MgZnCdSnSe4 [I-4, no. 82] was studied in evGW0@r2SCAN, where its calculated direct gap Eg,dir equals 2.551 eV.
Within HSE06 hybrid DFT, Al3NAs2 [I-4m2, no. 119] is found to have a calculated direct gap Eg,dir of 0.981 eV.
Within HSE06 hybrid DFT, Cu2B2S3Se [C2, no. 5] (biaxial ε∥ = +2%, (001) plane) is found to have a calculated direct gap Eg,dir of 2.658 eV.
pyrochlore Lu2Ti2O7 was studied in rev-vdW-DF2, where its calculated direct gap Eg,dir equals 2.666 eV.
Within r2SCAN+D3(BJ), SiCl3 [R-3, no. 148] (pressure: 8 GPa) is found to have a calculated direct gap Eg,dir of 5.309 eV.
Within HSE06 hybrid DFT, MgCdGe2As4 [I-4, no. 82] (uniaxial strain ε = +1% along [100]) is found to have a calculated direct gap Eg,dir of 0.992 eV, an E_strained − E_unstrained of 0.471 meV/atom and a uniaxial normal stress (compression negative) of 0.610 GPa.
Within PBE0, cubic perovskite CsCaBr3 (uniaxial strain ε = +0.5% along [001]) is found to have a calculated direct gap Eg,dir of 6.678 eV.
Li3BrICl [Cc, no. 9] (biaxially strained by +1.5% in the (100) plane, cell otherwise fixed) was studied in GW (G₀W₀@r2SCAN), where its calculated direct gap Eg,dir equals 6.984 eV.
Within DFT (PBEsol), GeTiO4 [Cc, no. 9] (biaxial ε∥ = -1%, (100) plane) is found to have a calculated direct gap Eg,dir of 4.307 eV.
Within TASK, MgCdSi2P4 [I-4, no. 82] (biaxially strained by +2.4% in the (001) plane, cell otherwise fixed) is found to have a calculated direct gap Eg,dir of 2.243 eV.
AuPO4 [I-4] was studied in HSE06 hybrid DFT, where its calculated direct gap Eg,dir equals 3.685 eV.
Within HSE06 hybrid DFT, rubidium palladium carbide (Rb2PdC2) [P-3m1, no. 164] is found to have a calculated direct gap Eg,dir of 2.447 eV. In the lab, it shows a smallest direct gap of 2.77 eV (powder, diffuse reflectance).
Within WC, PbLaKSeTe2 [Cmcm, no. 63] (at the lattice parameters of PbLaAgSeTe2) is found to have a calculated direct gap Eg,dir of 1.000 eV.
Ga4CN2O [I-42m, no. 121] was studied in HSE12s, where its calculated direct gap Eg,dir equals 3.097 eV.
Ga6P2AsSb3 [P3m1, no. 156] (uniaxial strain ε = +3.6% along [0001]) was studied in LC-ωPBE, where its calculated direct gap Eg,dir equals 4.303 eV.
Within evGW0@r2SCAN, HgZn3SeTe3 [R3m, no. 160] (pressure: 3 GPa) is found to have a calculated direct gap Eg,dir of 0.905 eV.